We ran HSEsol on the PbSi₃C₄ (11-20) surface [P3m1, trigonal] (8.1 Å film) and found that its calculated bandgap energy is 0.79 eV. When YLuScAlO₆ [R3, rhombohedral] is calculated with DFT (PBEsol), the transverse acoustic velocity vT in polycrystalline form is 3.602 km/s and the θD from the mean sound velocity is 526.7 K. When the (110) surface of TaC [F-43m] (5.0 Å film) is calculated with DFT-LDA, the vacuum work function is 4.29 eV. Experimentally, TaC (Fm-3m) has a work function of 3.8 eV. When the Si₂GeC (010) surface [Cm, monoclinic] (5.2 Å film) is calculated with DFT (PBEsol), the vacuum work function is 4.67 eV. When a substitutional F impurity at the O site (F_O) in RbAuO [I4/mmm, tetragonal] (25% F) is calculated with revPBE+D3, the total spin moment ms of the cell is 1 μ_B and the maximum spin magnetic moment on a single atom is 0.226 μ_B. When a neutral H monovacancy (V_H) in H₂MnO₂ [C2/m, monoclinic] (30-atom cell) is calculated with DFT-LDA, the total spin moment ms of the cell is 1 μ_B and the maximum spin magnetic moment on a single atom is 4.795 μ_B. We ran DFT (PBE) on the ZrO₂ (100) surface [P4₂/nmc, tetragonal] (10.8 Å film) and found that its E_vac − E_CBM is 2.27 eV. Measurements on ZrO2 (phase not stated) find an electron affinity of 2.4 eV. When Cs₃CuAu₂Zr₃N₆ [C222, orthorhombic] is calculated with DFT (PBEsol) (remark: doubtful: the cell and its end members may not have kept one structure), the excess enthalpy over a mechanical mixture of P-4m2 CsCuZrN₂ and P-4m2 CsAuZrN₂ is -7.317 meV atom⁻¹. When a substitutional Ga impurity at the Si site (Ga_Si) (site 1 of 2) in HfSiC₂ [P3m1, trigonal] (1 in 18) is calculated with r2SCAN meta-GGA, the substitution energy is 1.82 eV. We ran DFT (PBEsol) on the InPb₄Te₅ (110) surface [I4/mmm, tetragonal] (12.8 Å film) and found that its avg. NN distance rNN is 3.039 angstrom, its vertical distance between the film's topmost and bottommost nuclei is 9.782 angstrom and its separation of the closest pair of atoms is 2.953 angstrom. When a substitutional N impurity at the O site (N_O) (site 4 of 4) in BaPbTi₂O₆ [Pmm2, orthorhombic] (8.33% N) is calculated with revTPSS, the total spin moment ms of the cell is 1 μ_B and the maximum spin magnetic moment on a single atom is 0.509 μ_B. We ran HSE06@PBE on a sheet of InSe [R3m, rhombohedral] (2 layers) and found that its E_vac − E_CBM is 4.32 eV. In the lab, InSe (layered, R3m) shows an electron affinity of 4.45 eV (few layers). When CoNiCu2 [P4mm] (under -3.6% of biaxial strain in the (001) plane) is calculated with DFT-LDA, the lattice parameter a is 2.359 angstrom and the lattice constant c is 7.299 angstrom. We ran DFT (PBE) on a substitutional Ag impurity at the Au site (Ag_Au) (site 2 of 2) in Au₃Cu₃Sn₂ [Amm2, orthorhombic] (16.7% Ag) and found that its electronic DOS in a window of about ±0.4 eV centered on the Fermi energy is 0.278 states/eV per atom. When a sheet of ordered FeSe₀.₅Te₀.₅ [P4/nmm, tetragonal] (2 layers) is calculated with PBE+D3(BJ), the vacuum work function is 4.72 eV. When Ag substituting for Pb (site 2 of 2) in Pb2HfTiO6 [R3m] (25% Ag) is calculated with DFT (PBEsol), the lattice parameter a is 5.617 angstrom, the lattice constant c is 13.95 angstrom, the mean distance between the dopant and its 3 nearest neighbours is 2.242 angstrom and the volumetric strain based on volume per atom is -2.962 %.